Calculated properties

We ran r2SCAN+U on SrCoTe2O6 (No. 14) and found that its V/N is 14.7 A^3/atom.
When Rh2SrP2 (No. 139) is calculated with r2SCAN, the magnetization M is 0.00 μB per atom.
When VTiMnMgO6 (No. 1) is calculated with r2SCAN, the max. atomic moment is 3.94 μ_B, the net magnetization is 0.00 T and the energy advantage of parallel spin alignment over the best alternative arrangement is -8 meV per magnetic atom.
When MoU4Si3 (No. 140) is calculated with r2SCAN, the V/N is 19.6 A^3/atom.
We ran r2SCAN on LaTlOSe (No. 164) and found that its crystallographic density Dx is 7.10 g/cm³, its E_hull (compound itself excluded from the hull) is 8 meV/atom and its cohesive energy is 5.13 eV atom⁻¹.
When SnGaLiF6 (No. 7) is calculated with r2SCAN, the E_hull (compound itself excluded from the hull) is 46 meV/atom.
When TcVCl6 (No. 5) is calculated with r2SCAN+rVV10, the exfoliation energy per unit area is 14.0 meV/Å².
When CrCdF5 (No. 71) is calculated with r2SCAN+U, the max. atomic moment is 2.39 μ_B, the net magnetization is 0.00 T and the energy advantage of parallel spin alignment over the best alternative arrangement is -17 meV per magnetic atom.
When LuZn3 (P63/mmc) is calculated with r2SCAN, the crystallographic density Dx is 8.92 g/cm³, the cohesive energy is 2.50 eV atom⁻¹ and the DOS(EF) is 0.39 per eV per atom.
We ran r2SCAN on Ta2NpO6 (No. 123) and found that its formation energy is -3.17 eV atom⁻¹.
When PdY3Ge2 (No. 62) is calculated with r2SCAN, the V/N is 23.4 A^3/atom.
When RhRuSiAs (No. 31) is calculated with PBEsol, the V/N is 14.2 A^3/atom.
As measured, CuEuAs (P63/mmc) has an ordered moment of 6.95 μB (hexagonal BeZrSi-type, for Eu, 1.5 K, powder neutron diffraction) and a saturation moment per atom of 2.353 μB (hexagonal BeZrSi-type, single crystal, in a saturating field, 2 K, magnetometry). When CuEuAs (No. 194) is calculated with r2SCAN, the max. atomic moment is 6.82 μ_B, the net magnetization is 1.29 T, the magnitude of the spin polarisation of the Fermi-level density of states is 97 % and the energy advantage of parallel spin alignment over the best alternative arrangement is 15 meV per magnetic atom.
When FeSr4O5 (No. 5) is calculated with r2SCAN+rVV10, the magnetization M is 0.00 μB per atom.
We ran r2SCAN on NaLi2AlH6 (P-1) and found that its crystallographic density Dx is 1.18 g/cm³ and its cohesive energy is 2.48 eV atom⁻¹.
We ran HSE06 on LiNdSeS (R3m) (remark: 4f levels left out) and found that its calculated Eg (direct) is 3.36 eV and its calculated Eg (with SOC) is 2.35 eV.
When InLa2As (No. 63) is calculated with the RPA on formation and cohesion (on PBEsol's orbitals) (remark: from fcc In and grey As), the random-phase-approximation (RPA) formation energy is -1.06 eV atom⁻¹.
When Be6CN3 (No. 166) is calculated with r2SCAN, the crystallographic density Dx is 2.58 g/cm³, the E_hull (compound itself excluded from the hull) is 199 meV/atom, the cohesive energy is 5.26 eV atom⁻¹ and the DOS(EF) is 0.19 per eV per atom.
We ran r2SCAN on Co8Fe14TiZr6 (No. 225) and found that its formation energy is -0.18 eV atom⁻¹.
We ran r2SCAN+rVV10 on RbH2SBr (Pmma) and found that its magnetization M is 0.00 μB per atom.
When Sr9P5N12 (No. 2) is calculated with HSE06, the calculated bandgap energy is 1.94 eV.
When Cr3SiN (No. 63) is calculated with r2SCAN, the crystallographic density Dx is 5.85 g/cm³, the cohesive energy is 4.39 eV atom⁻¹ and the DOS(EF) is 0.497 per eV per atom.
We ran r2SCAN on AuIrLa2 (No. 11) and found that its reaction energy for releasing solid La is 1.08 eV per La atom.
In experiments on CrCaO3 (Pnma), the ordered moment is 1.09 μB (orthorhombic perovskite, for Cr). When perovskite CrCaO3 is calculated with PBE, the max. atomic moment is 1.44 μ_B, the net magnetization is 0.00 T, the magnitude of the spin polarisation of the Fermi-level density of states is 0.0 % and the energy advantage of parallel spin alignment over the best alternative arrangement is -42 meV per magnetic atom.
We ran HSE06 on AgBaS2 (No. 12) and found that its calculated bandgap energy is 1.70 eV.
We ran PBE on W3Mn2Co2O13 (No. 35) and found that its V/N is 30.4 A^3/atom.
We ran r2SCAN on Ir2Ti3Si3 (No. 63) and found that its V/N is 14.8 A^3/atom.
When V2CuAgSe4 (No. 82) is calculated with r2SCAN+rVV10, the calculated Eg (direct) is 0.36 eV.
We ran r2SCAN on RhUGe2 (No. 71) and found that its formation energy is -0.64 eV atom⁻¹.
In the lab, FeNaS2 (I222) shows a volume of 22.84 Å³/atom (diffraction). When FeNaS2 (No. 166) is calculated with r2SCAN, the V/N is 18.3 A^3/atom.
We ran PBE on KAuSe (Cmcm) and found that its formation energy is -0.76 eV atom⁻¹.
When Ni2NaGeO6 (No. 63) is calculated with r2SCAN+rVV10, the crystallographic density Dx is 4.44 g/cm³, the E_hull (compound itself excluded from the hull) is 32 meV/atom, the cohesive energy is 4.65 eV atom⁻¹ and the DOS(EF) is 0.27 per eV per atom.